- tetragonal Ba2PbSnO6 (#123): PW91 lowest q = 0 optical phonon frequency ν_opt (minus sign if imaginary) 59.39 1/cm
- cubic RuNi2Pb (#225): PET-OMat-S (machine-learned potential) lowest q = 0 optical phonon frequency ν_opt (minus sign if imaginary) 116.6 1/cm
- trigonal ordered Si0.5Ge0.5 (#156), -1.5% uniaxial strain along [1-100]: GFN1-xTB (tight binding) lowest q = 0 optical phonon frequency ν_opt (minus sign if imaginary) 49.66 1/cm
- orthorhombic SbTaN2O (#69): MACE-MPA-0 (machine-learned potential) lowest q = 0 optical phonon frequency ν_opt (minus sign if imaginary) -196.8 1/cm
- In4S3Se3 (R32): DFT (r2SCAN) lowest q = 0 optical phonon frequency ν_opt (minus sign if imaginary) 53.62 1/cm
- rhombohedral Al4C3 (R-3m), +2% uniaxial strain along [0001]: DFT (PBEsol) lowest q = 0 optical phonon frequency ν_opt (minus sign if imaginary) 166.8 1/cm
- rhombohedral ScInO3 (#148), -1% biaxial strain in the (0001) plane: DFT (PBEsol) lowest q = 0 optical phonon frequency ν_opt (minus sign if imaginary) 125.4 1/cm, average high-frequency dielectric constant 4.384, long-wavelength index of refraction (isotropic average) 2.094, Δn (ne − no) -0.152
- YAlO3 (R32), -3% uniaxial strain along [0001]: DFT (PBEsol) lowest q = 0 optical phonon frequency ν_opt (minus sign if imaginary) 115.8 1/cm, average high-frequency dielectric constant 4.008, long-wavelength index of refraction (isotropic average) 2.002, Δn (ne − no) -0.096 [measured: unstrained YAlO3 (Pnma): refractive index = 1.95, size of the birefringence = 0.017 (single crystal, at 589 nm); unstrained YAlO3 (orthorhombic distorted perovskite (Pbnm), Pnma): electronic permittivity = 3.625 (single crystal, along b, 300 K, spectroscopic ellipsometry)]